Computed values

formula & symmetry & method & mean atomic volume [Å3/atom] & observed \\
\hline
potassium aluminate & Fd-3m & GGA-PBEsol & 16 & KAlO2 (Pbca): volume 14.35 Å³/atom (diffraction) \\